Simulation summary

- Zn₄SiGe₃N₈ (P1, no. 1), -2.4% strain applied along the [010] axis: PET-OMAD-S (machine-learned potential) strain energy E_s 3.742 meV per atom, uniaxial stress (+ tensile, − compressive) -4.262 GPa
- HgZn₃S₄ (P3m1, no. 156): HSE06@PBE calculated smallest direct gap 1.923 eV
- MgZn₂O₃ (P3̄m1, no. 164), (0001) plane strained biaxially by +1.5%: GW (G0W0 from PBE) calculated bandgap 3.28 eV [measured: MgZn2O3 (alloy, P63mc): band gap = 3.99 eV (film, optical transmission)]
- ZrSnTe₄, free-standing 2D crystal: DFT (PBEsol) work function 5.24 eV
- HgPtF₆ (R3̄m, no. 166): DFT (PBEsol) (remark: doubtful) calculated bandgap 1.58 eV
- MgHgI₄ (P4̄m2, no. 115), (001) plane strained biaxially by +0.75%: GW (G0W0 from LDA) calculated smallest direct gap 2.893 eV
- 2H-WSe₂ (P6₃/mmc, no. 194), -3.6% biaxial strain in (0001), no Poisson relaxation: optB88-vdW strain energy E_s 41.38 meV per atom, direction-averaged in-plane stress σ_ip (positive for tension) -9.248 GPa
- In₂Al₂AsSb₃ (Imm2, no. 44): DFT (PBEsol) DOS near E_F (about ±0.2 eV) 0.477 states/eV per atom
- PbNdZnTaO6 (F-43m), at 10 GPa: DFT (PBE) maximum site-projected spin moment 2.972 μB
- Si5C3 (P-43m): DFT (PBEsol) lowest q = 0 optical phonon frequency ν_opt (minus sign if imaginary) 239.2 cm-1
- Ba₂TiSnO₆ (P4/mmm, no. 123): DFT-LDA enthalpy of formation -3.04 eV/atom
- MoSSe (P63mc): LDA (VWN) calculated bandgap 0.62 eV [measured: MoSSe (P3m1): band gap = 1.96 eV (film, 1 layer, 13 K, scanning tunnelling spectroscopy)]
- RhAl (P3m1, no. 156): DFT (PBEsol) calculated bandgap 0.00 eV
- h-BN (P6₃/mmc, no. 194), +1.5% strain applied along the [11̄00] axis: DFT-LDA V/N 8.9 Å3/atom [measured: unstrained BN (P63/mmc): volume = 9.04 Å³/atom (diffraction)]
- rock salt LaSb (Fm3̄m, no. 225), P = 1 GPa: AM05 (remark: doubtful) DOS near E_F (about ±0.2 eV) 0.162 states/eV per atom
- ZnPbO2 (P4mm), at 3 GPa: PBE+U V/N 15.2 Å3/atom
- ZrTiSi₄ (Pmmn, no. 59), (010) plane strained biaxially by +1%: TPSS calculated bandgap 0.00 eV
- MgSiP₂ (Pna2₁, no. 33), cell parameters taken from MgSiAs₂: HSE06@PBE calculated smallest direct gap 2.678 eV [measured: unstrained MgSiP2 (I-42d): band gap = 2.2 eV]
- Cu₂PdSn (F4̄3m, no. 216): DFT (PBEsol) DOS near E_F (about ±0.2 eV) 0.311 states/eV per atom, mean magnitude of the group velocity on the Fermi surface 10.56 10⁵ m/s
- MoSeTe (P6̄m2, no. 187): optB88-vdW lowest q = 0 optical phonon frequency ν_opt (minus sign if imaginary) 20.85 cm-1
- perovskite BaZrS₃, (100) plane strained biaxially by +1%: PET-OMAD-S (machine-learned potential) V/N 23.9 Å3/atom
- NbWS₄, free-standing 2D crystal, +0.8% equibiaxial in-plane strain: GFN1-xTB (tight binding) (remark: without LO-TO splitting) top zone-centre optical mode 404 cm-1
- W₄S₅Se₃ (Pm, no. 6), Pm chemical order, 45% hetero-pairs: PBE+D3(BJ) enthalpy of formation -0.80 eV/atom
- InZnSiN₃ (Cc, no. 9), (001) plane strained biaxially by +2.4%: r2SCAN meta-GGA conduction-band effective mass 0.23 m_e